First-principles data

Task: estimate the PBE result for CoFe2Ni (space group Pmm2) (on the lattice of CoPd2Ni).
Answer: magnetization M 1.98 Bohr magnetons per atom

Task: estimate the r2SCAN result for Bi2Se (space group P-3m1) (+2.4% biaxial strain in the (10-10) plane).
Answer: mean density of states in a window of roughly ±0.4 eV centred on EF 0.431 states/eV per atom, E_strained − E_unstrained 5.735 meV/atom and average in-plane normal stress (+ tensile, − compressive) 1.135 GPa

Task: estimate the r2SCAN result for a nanosheet of MgMnBr4.
Answer: calculated band gap 2.95 eV

Task: estimate the MACE-MPA-0 (machine-learned potential) result for Al4PN3 (space group P-43m).
Answer: Voigt–Reuss–Hill shear modulus 70.92 GPa, Young's modulus (Voigt–Reuss–Hill average) 184.2 GPa, elastic modulus C11 207.6 GPa, elastic modulus C12 125.2 GPa, elastic modulus C44 102.0 GPa and Voigt-Reuss-Hill Poisson ratio ν_VRH 0.299

Task: estimate the rev-vdW-DF2 result for InYAl2N4 (space group P-42m).
Answer: ΘD (elastic) 472.6 K

Q: What does PBE give for Fe20Pd3As6 (space group Fm-3m)?
A: The largest local spin magnetic moment μ_spin is 2.500 μB.

Q: What does r2SCAN give for Sc2Fe2N3Cl3 (space group P-6m2) (remark: not the ground state; doubtful: it includes the strain energy of another functional's geometry)?
A: The heat of formation is -0.90 eV atom⁻¹.

Q: What does PET-OMat-S (machine-learned potential) give for Ni2GeSi (space group Pmn2_1) (+1% equibiaxial strain in (010))?
A: The volume is 13.0 Å3/atom.

Task: estimate the PBE result for PtTl2 (space group I4/mcm).
Answer: compression modulus 64 GPa

Experiment gives TaC (Fm-3m) a volume of 11.04 Å³/atom (diffraction).
Task: estimate the PET-MAD-S 1.6 (machine-learned potential) result for zincblende tantalum monocarbide.
Answer: volume 14.0 Å3/atom

Q: What does PET-OMat-S (machine-learned potential) give for Sn3S2Se4 (space group C2/m) (remark: doubtful: it includes the strain energy of another functional's geometry)?
A: The heat of formation is -0.33 eV atom⁻¹.

Experiment gives Pt3In (Pm-3m) a Debye temperature of 272 K (Cu3Au type, calorimetric, extrapolated to 0 K).
Task: estimate the PBE result for L12 Pt3In.
Answer: elastic modulus C44 85.26 GPa, Voigt-Reuss-Hill Poisson ratio ν_VRH 0.346, aggregate compressional wave velocity VP 4.074 km/s, S-wave velocity of the polycrystalline material 1.974 km/s and ΘD (elastic) 258.4 K

Task: estimate the MACE-MPA-0+D3(BJ) (machine-learned potential) result for stannite-type Cu2HgSiTe4.
Answer: Voigt–Reuss–Hill shear modulus 18.75 GPa, Young's modulus (Voigt–Reuss–Hill average) 50.32 GPa, elastic modulus C11 69.19 GPa, elastic modulus C12 45.83 GPa, elastic modulus C13 44.58 GPa and elastic modulus C33 68.34 GPa

Task: estimate the optB86b-vdW result for Pb3Ge7C2 (space group Cm).
Answer: mean density of states in a window of roughly ±0.4 eV centred on EF 0.337 states/eV per atom

Q: What does PBEsol give for a nanosheet of molybdenum diselenide (+0.5% in-plane biaxial strain)?
A: The E_strained − E_unstrained is 0.550 meV/atom and the mean in-plane stress (σxx + σyy)/2 (negative in compression) is 0.709 N/m.

Q: What does r2SCAN give for InLiO (space group P4222) (at 8 GPa)?
A: The mean density of states in a window of roughly ±0.4 eV centred on EF is 0.300 states/eV per atom.

Task: estimate the PBE result for Mn2FeNi (space group P4/mmm) (ε_[110] = -1.5%, uniaxial).
Answer: mean density of states in a window of roughly ±0.2 eV centred on EF 0.946 states/eV per atom, spin polarization ratio near the Fermi energy 33.89 %, largest local spin magnetic moment μ_spin 3.506 μB, E_strained − E_unstrained 2.039 meV/atom and uniaxial normal stress (compression negative) -3.540 GPa

Task: estimate the PBEsol result for Fe3CoNi2 (space group Pmmm) (under an applied pressure of 2.5 GPa).
Answer: magnetization M 1.76 Bohr magnetons per atom

In experiments on unstrained MnRh (tetragonal CuAu (L1_0) type, P4/mmm), the ordered moment is 2.3 μB (for Mn, 77 K, neutron diffraction).
Task: estimate the PBEsol result for B2 MnRh (+1% equibiaxial strain in (001)).
Answer: mean density of states in a window of roughly ±0.2 eV centred on EF 0.797 states/eV per atom, spin polarization ratio near the Fermi energy 76.74 %, largest local spin magnetic moment μ_spin 3.397 μB, E_strained − E_unstrained 2.096 meV/atom and average in-plane normal stress (+ tensile, − compressive) 2.487 GPa

Task: estimate the PBE result for aluminium tantalate (space group C2/m) (-1.5% axial strain along [010] at fixed cross-section).
Answer: hole effective mass (harmonic mean over directions) 2.815 m_e, E_strained − E_unstrained 3.246 meV/atom and uniaxial normal stress (compression negative) -5.377 GPa

Q: What does PBEsol give for K2LiVS4 (space group Fddd) (-2% biaxial strain in the (001) plane)?
A: The maximum first-shell bond length around vanadium is 2.146 Å and the strain perpendicular to the (001) plane is 1.340 %.

Q: What does r2SCAN give for Ga3Al2As5 (space group R3m)?
A: The volume is 22.8 Å3/atom.

Q: What does Stillinger-Weber (force field) give for Cd4Hg4Te7Se (space group P3m1)?
A: The volume is 33.0 Å3/atom.

Q: What does HSE06@PBE give for HfZr3O8 (space group Pmm2)?
A: The calculated band gap is 6.17 eV.

Task: estimate the LDA result for copper iron tin sulfide (space group I-42m).
Answer: magnetization M 0.45 Bohr magnetons per atom

Q: What does PBE give for CaNi5 (space group P6/mmm)?
A: The S-wave velocity of the polycrystalline material is 3.133 km/s and the ΘD (elastic) is 432.7 K.

Q: What does MACE-MPA-0 (machine-learned potential) give for ZrV2Nb2N5 (space group Imm2)?
A: The lowest ω_opt(Γ) (< 0 if imaginary) is -146.6 cm⁻¹.

Experimentally, Sb2O4 (phase not stated) has a formation enthalpy of -895 kJ/mol (298 K).
Task: estimate the PBE+D3 result for clinocervantite (antimony(III,V) oxide).
Answer: heat of formation -1.44 eV atom⁻¹

Task: estimate the PBE result for Ba2LaTaO6 (space group R-3) (ε_[0001] = -2.25%, uniaxial).
Answer: volume 16.4 Å3/atom

Task: estimate the PBE result for MgZn3O4 (space group Pmm2) (under an applied pressure of 10 GPa).
Answer: volume 11.6 Å3/atom

Q: What does MACE-MPA-0 (machine-learned potential) give for Ga3AlO6 (space group Cm) (ε_[001] = +0.75%, uniaxial)?
A: The volume is 10.7 Å3/atom.

Task: estimate the PBE result for Li2Cu2MoS4 (space group I-42m) (remark: doubtful).
Answer: largest local spin magnetic moment μ_spin 1.318 μB